Computed values

PBE+D3(BJ) predicts that monoclinic NbWSe4 (space group C2/m, no. 12) (under biaxial strain of +2% in the (100) plane) has a cell parameter a of 25.71 Å, a lattice parameter b of 3.420 Å, a unit-cell edge length c of 5.919 Å, a mass density of 7.770 g/cm3, an average nearest-neighbor distance of 2.558 Å and a minimum distance from Se to its nearest neighbors of 2.544 Å.
DFT-PBEsol predicts that a sheet of CdPSe3 has a cell parameter a of 6.468 Å, an average nearest-neighbor distance of 2.318 Å, a thickness t measured between outermost atomic centres of 3.533 Å, a minimum distance from Cd to its nearest neighbors of 2.785 Å and a d_max from Cd to its first coordination shell of 2.841 Å.
DFT-PBE predicts that trigonal HfTi2N3 (space group P-3m1, no. 164) has a cell parameter a of 3.092 Å, a unit-cell edge length c of 7.492 Å, a mass density of 8.464 g/cm3 and an average nearest-neighbor distance of 2.166 Å.
Experimentally, unstrained YAlO3 (Pnma) has a density of 5.37 g/cm³ (298 K, Ce-activated). DFT-r2SCAN predicts that YAlO3 (space group Imma) (-0.75% uniaxial strain along [100]) has a cell parameter a of 5.163 Å, a lattice parameter b of 7.426 Å, a unit-cell edge length c of 5.249 Å, a mass density of 5.409 g/cm3, an average nearest-neighbor distance of 1.953 Å and a minimum distance from Al to its nearest neighbors of 1.875 Å.
As measured, SiSe2 (Ibam) has a = 6.003 Å (quoted from Pearson's Handbook, on the paper's own axes). As measured, unstrained SiSe2 (Ibam) has a density of 3.65 g/cm³. PBE+D3(BJ) predicts that orthorhombic SiSe2 (space group Ibam, no. 72) (under biaxial strain of -1.5% in the (100) plane) has a cell parameter a of 5.904 Å, a lattice parameter b of 9.324 Å, a unit-cell edge length c of 5.751 Å, a mass density of 3.903 g/cm3, an average nearest-neighbor distance of 2.292 Å and a minimum distance from Si to its nearest neighbors of 2.292 Å.
DFT-PBEsol gives orthorhombic TiTaAl2 (space group Amm2, no. 38) a cell parameter a of 2.801 Å, a lattice parameter b of 5.598 Å, a unit-cell edge length c of 24.60 Å, a mass density of 7.303 g/cm3, an average nearest-neighbor distance of 2.796 Å and a minimum distance from Al to its nearest neighbors of 2.784 Å.
DFT-PBE predicts that a sheet of NbSnSe2Te2 has a cell parameter a of 3.752 Å, a lattice parameter b of 7.220 Å, an average nearest-neighbor distance of 2.694 Å, a thickness t measured between outermost atomic centres of 3.277 Å, a minimum distance from Se to its nearest neighbors of 2.490 Å and a d_max from Se to its first coordination shell of 2.572 Å.
DFT-PBE predicts that ErCo6Si6 (space group P6/mmm) has a cell parameter a of 4.931 Å and a unit-cell edge length c of 7.600 Å.
DFT-PBE predicts that ZrFe6Ga6 (space group Immm) has a cell parameter a of 4.987 Å, a lattice parameter b of 8.429 Å and a unit-cell edge length c of 8.574 Å.
In experiments on unstrained ZnO (hexagonal, P63mc), the density is 5.66 g/cm³. In experiments on unstrained ZnO (zinc blende, F-43m), a = 4.463 Å. DFT-PBE predicts that B3 ZnO (under biaxial strain of -0.5% in the (111) plane) has a cell parameter a of 4.603 Å, a mass density of 5.541 g/cm3, an average nearest-neighbor distance of 1.993 Å, a minimum distance from O to its nearest neighbors of 1.993 Å, a d_max from O to its first coordination shell of 1.995 Å and a (111) out-of-plane strain of 0.401 %.
PBE+U predicts that orthorhombic RbFeBO3 (space group P212121, no. 19) has a cell parameter a of 7.146 Å, a lattice parameter b of 7.150 Å and a unit-cell edge length c of 7.183 Å.
DFT-PBE gives trigonal AuAg2In (space group P3m1, no. 156) (under biaxial strain of -2.4% in the (11-20) plane) a cell parameter a of 3.065 Å, a unit-cell edge length c of 9.203 Å, a mass density of 11.34 g/cm3, an average nearest-neighbor distance of 2.885 Å, a minimum distance from In to its nearest neighbors of 2.922 Å and a d_max from In to its first coordination shell of 3.219 Å.